First-principles data

compound  symmetry  system  method  remark  result  experiment
Mn2FeO6  -  sheet  vdW-DF-cx  not the ground state  net moment 0.89 μB/atom  -
β-pyrochlore CsO6Os2  -  +1% strain applied along the [001] axis  SevenNet-0 (machine-learned potential)  -  volume 15.1 Å³/atom  -
alpha-cristobalite SiO2  P41212  -1.5% uniaxial strain along [001], other dimensions held  GGA-PBE  -  static permittivity 4.0  unstrained SiO2 (cristobalite, P41212): static permittivity 3.81 (ceramic, microwave frequency)
Nb2AsP  Cc  +0.8% biaxial strain in the (001) plane  GGA-PBEsol  -  theoretical band gap 0.00 eV  -
cubic Au2Na  Fd-3m  -  r²SCAN  -  density of states within about 0.2 eV of the Fermi level 0.229 states/eV per atom  -
rhombohedral Al2GaInO6  R3  -3.6% (0001) biaxial strain  PBE+D3(BJ)  -  theoretical smallest direct gap 3.199 eV  -
rhombohedral HfO6SiZn2  R3  -  SevenNet-l3i5 (machine-learned potential)  -  shear modulus (Hill average) 31.60 GPa; Young's modulus (Hill average) 87.90 GPa; elastic constant C11 286.5 GPa; elastic constant C12 139.2 GPa; elastic constant C13 58.35 GPa; elastic constant C33 183.3 GPa  -
trigonal GeSi2  P3m1  -  GGA-PBEsol  -  theoretical band gap 0.26 eV  -
hexagonal ISbW  P-6m2  -  rev-vdW-DF2  -  volume 24.1 Å³/atom  -
monoclinic HfMo2Si4Ti  Pm  -  GGA-PBEsol  -  lattice constant a 4.885 Å; lattice constant b 3.967 Å; lattice constant c 6.109 Å; density 7.443 g/cm³; mean distance to the nearest neighbour 2.531 Å; β of the conventional cell 90.81 °  -
trigonal ordered MoS1.5Te0.5  P3m1  -  r2SCAN+rVV10  -  lattice constant a 3.261 Å; lattice constant c 12.85 Å; density 5.837 g/cm³; mean distance to the nearest neighbour 2.465 Å  -
rhombohedral BaBeTe2  R-3m  -  GGA-PBEsol  -  hole mass (harmonic mean over directions) 0.178 m_e  -
MgB2Si2  Pnnm  -  MACE-MPA-0 (machine-learned potential)  without LO-TO splitting  top optical phonon 611 cm-1  -
β-potassium bismuth disulfide  -  in the unit cell of TlBiS2  PBE0@PBE  -  theoretical smallest direct gap 3.079 eV  unstrained KBiS2 (alloy, Fm-3m): band gap 1.23 eV (diffuse reflectance)
Ac2ZnSn  Fm-3m  -  GGA-PBEsol  -  volume 30.8 Å³/atom  -
monoclinic zinc metasilicate (ZnSiO3)  Cm  -2% (001) biaxial strain  GGA-PBEsol  -  lattice constant a 11.70 Å; lattice constant b 2.756 Å; lattice constant c 6.347 Å; density 4.846 g/cm³; mean distance to the nearest neighbour 1.732 Å; shortest distance from Zn to its first shell of neighbours 1.811 Å  unstrained ZnSiO3 (ilmenite, R-3): density 5.253 g/cm³ (X-ray density, powder X-ray diffraction)
trigonal AgCl2Li  P3m1  -  GGA-PBE  -  volume 24.3 Å³/atom  -
orthorhombic La3NbO7  Cmcm  (001) plane strained biaxially by -3.6%, remaining dimensions unchanged  GGA-PBEsol  -  energy relative to the unstrained cell 41.49 meV/atom; mean in-plane stress, positive in tension -13.62 GPa  -
monoclinic STeW  Pm  -2% strain applied along the [010] axis  r2SCAN+D3(BJ)  -  volume 22.1 Å³/atom  -
triclinic Fe2O14P4Sr  P-1  FM spin arrangement  HSEsol  -  theoretical band gap 3.61 eV  -
hexagonal AlB3N2P2  P-6m2  -  rev-vdW-DF2  -  volume 13.5 Å³/atom  -
tetragonal ordered Mg0.5Zn0.5O  P4/mmm  +1% (001) biaxial strain  GW (G0W0@PBE)  -  theoretical band gap 2.76 eV  Mg0.5Zn0.5O (alloy): band gap 4.5 eV (film, metastable solid solution)
metallic silver (Ag)  -  -  GGA-PBEsol  -  density of states within about 0.2 eV of the Fermi level 0.263 states/eV per atom; mean Fermi velocity 14.18 10⁵ m/s  -
tetragonal BaIrMgO4  I4mm  -  GGA-PBEsol  -  net moment 0.12 μB/atom  -